Simulation summary

* lead tin selenide PbSnSe2 (space group #166), at 8 gigapascals: PET-OMat-S (machine-learned potential) cell volume per atom 25.4 A^3/atom
* MnAu2F8 (space group P21/c): PBE+U cell volume per atom 16.4 A^3/atom
* Y2Sc3AlN6 (space group Cm): r²SCAN cell volume per atom 12.3 A^3/atom
* zirconium trisulphide (space group #11): rVV10 cell volume per atom 21.4 A^3/atom
* Ba-Zn compound BaZn (space group #221): PBE cell volume per atom 34.6 A^3/atom
* Li4Au2GePb (space group R3m): PBEsol cell volume per atom 16.5 A^3/atom
* stannic sulfide (space group #122): PBE+D3(BJ) cell volume per atom 26.5 A^3/atom
* Pt2Pd2GeSi3 (space group Pm): PET-OMAD-S (machine-learned potential) cell volume per atom 15.0 A^3/atom
* MnCoNi6 (space group P4/mmm), +1% uniaxial strain along [001]: PBEsol cell volume per atom 10.7 A^3/atom
* ordered Sn0.5Ge0.5 (space group #166), (0001)-plane biaxial strain: +2%: GFN1-xTB (tight binding) cell volume per atom 29.3 A^3/atom
* germanium (space group #139): PBE cell volume per atom 25.6 A^3/atom [measured: Ge (Fd-3m): volume 22.64 Å³/atom (298 K, diffraction)]
* Re-Ir compound Re3Ir (space group #139), (001)-plane biaxial strain: -1%: PBE cell volume per atom 14.6 A^3/atom
* manganese tin chloride MnSnCl6 (space group #146): rev-vdW-DF2 cell volume per atom 25.3 A^3/atom
* ruthenium cobalt nickel silicide RuCo2Ni2Si10 (space group #107): PET-MAD-S 1.6 (machine-learned potential) cell volume per atom 13.2 A^3/atom
* alpha-germanium(II) selenide (space group #62): rev-vdW-DF2 cell volume per atom 23.6 A^3/atom [measured: volume 22.57 Å³/atom (diffraction)]
* α′-Ag3In, at 5 gigapascals: PBE cell volume per atom 18.0 A^3/atom [measured: Ag3In (Pm-3m) at ambient pressure: volume 17.79 Å³/atom (diffraction)]
* FeB-type titanium monosilicide, uniaxial [010] strain of +1%: LDA cell volume per atom 14.2 A^3/atom
* zirconium monosilicide (space group #216): PBEsol cell volume per atom 27.2 A^3/atom [measured: ZrSi (Cmcm): volume 17.49 Å³/atom (diffraction)]
* β-nickel monoaluminide, (110)-plane biaxial strain: -2%: PBE cell volume per atom 11.8 A^3/atom [measured: unstrained NiAl (Pm-3m): volume 11.96 Å³/atom (diffraction)]
* NiAs-type MoN (space group P63/mmc), at 2.5 GPa: PET-OMat-S (machine-learned potential) cell volume per atom 10.0 A^3/atom [measured: MoN (P63mc) at ambient pressure: volume 10.01 Å³/atom (diffraction)]
* Li2NiAlO4 (space group C2/m), -1.5% biaxial strain in the (001) plane: PBEsol cell volume per atom 8.0 A^3/atom
* HfGeS4 (space group #65), at 1 gigapascals: MACE-MPA-0 (machine-learned potential) cell volume per atom 20.7 A^3/atom
* ordered Cd0.6Zn0.4S (space group #160): PBE cell volume per atom 23.7 A^3/atom
* Ta2CS (space group #38): PET-OMat-S (machine-learned potential) cell volume per atom 14.5 A^3/atom
* TiGeSi2O8 (space group #156): rigid-ion Morse (force field) cell volume per atom 19.4 A^3/atom
* Sr-Hg-Cd-In compound Sr2Hg4CdIn (space group #166): PET-OMAD-S (machine-learned potential) cell volume per atom 25.2 A^3/atom
* lithium nickel copper oxide Li2NiCuO4 (space group #119): PBEsol cell volume per atom 8.2 A^3/atom
* tungsten silicide (space group #225): PET-OMat-S (machine-learned potential) cell volume per atom 17.1 A^3/atom [measured: WSi2 (I4/mmm): volume 13.48 Å³/atom (diffraction)]
* 6H-zinc monosulfide, P63mc configuration 1 prior to optimization: PBEsol cell volume per atom 19.2 A^3/atom [measured: ZnS (8-layer polytype, P63mc): volume 19.71 Å³/atom (diffraction)]
* cubic BAs (space group F-43m): PET-OMAD-S (machine-learned potential) cell volume per atom 13.6 A^3/atom [measured: volume 13.63 Å³/atom (diffraction)]
* TbV3Ga2 (space group P-62m): PBE cell volume per atom 17.6 A^3/atom
* platinum nickel silicide Pt3NiSi4 (space group #6), (001)-plane biaxial strain: +2%: PBEsol cell volume per atom 14.4 A^3/atom